Compound & Space group & System & Functional & Remark & Result & experimental value \\
\hline
monoclinic SnZnPd2La2 & Pc & (100) in-plane biaxial strain of +2.4% & GGA-PBEsol & - & longest center-to-vertex distance in the La coordination polyhedron 3.927 Å; lattice strain Δd/d0 of the (100) planes -4.468 % & - \\
tetragonal ZrHf3O8 & P-42m & (001) in-plane biaxial strain of -1.5% & HSE06@PBE & doubtful: the step to a band edge, which was taken from another method's bands, may not hold here & calculated E_gap 6.5 eV & - \\
rhombohedral Si2CGe & R3m & (0001) in-plane biaxial strain of +0.8% & GGA-PBEsol & - & calculated E_gap 0.0 eV & - \\
hexagonal SrKCO3F & P-6m2 & [0001] axis strained uniaxially by +3% & PBE+D3(BJ)-ATM & - & lowest zone-center optical phonon frequency (negative if imaginary) 78.01 1/cm; average electronic part of the relative permittivity 2.309; directionally averaged long-wavelength refractive index 1.520; birefringence (ne − no) -0.120 & unstrained SrKCO3F (P-6m2): size of the birefringence 0.1049 (at 1064 nm, refractive indices measured at five wavelengths) \\
monoclinic HfSSe & P2/m & [001] axis strained uniaxially by -0.5% & PET-OMat-S+D3(BJ) (machine-learned potential) & - & lowest zone-center optical phonon frequency (negative if imaginary) 59.55 1/cm & - \\
trigonal GaTlSeTe & P3m1 & - & PBE+D3(BJ) & - & D_calc 6.618 g/cc; mean nearest-neighbour distance 2.671 Å; length of lattice vector a 4.094 Å; c lattice constant 16.62 Å; average nearest-neighbor distance at the 4-coordinate Tl site 2.766 Å & - \\
monoclinic InAlSc4N6 & C2/m & [010] axis strained uniaxially by +0.5% & GGA-PBEsol & - & E_strain 0.273 meV/atom; uniaxial stress (+ tensile, − compressive) 1.777 GPa & - \\
orthorhombic PbHgLa2Si2 & Imm2 & [100] axis strained uniaxially by +1.5% & GGA-PBEsol & - & calculated E_gap 0.0 eV & - \\
orthorhombic Sn3HfO8 & C222 & (001) in-plane biaxial strain of -0.75% & r²SCAN & doubtful & hole effective mass mh* harmonically averaged over directions 2.605 m₀ & - \\
tetragonal SnCaGe2 & P4/mmm & - & r²SCAN & - & enthalpy of formation -0.2 eV per atom & - \\
rhombohedral Hg4SeTe3 & R3m & (0001) in-plane biaxial strain of -1.5% & MACE-MPA-0 (machine-learned potential) & - & cell volume per atom 35 Å3/atom & - \\
trigonal dimagnesium silicate & P-3m1 & [0001] axis strained uniaxially by +2% & r²SCAN & without LO-TO splitting & top zone-centre optical mode 959 1/cm & unstrained Mg2SiO4 (spinel, Fd-3m): highest zone-centre phonon 837 cm⁻¹ (powder, micro-Raman) \\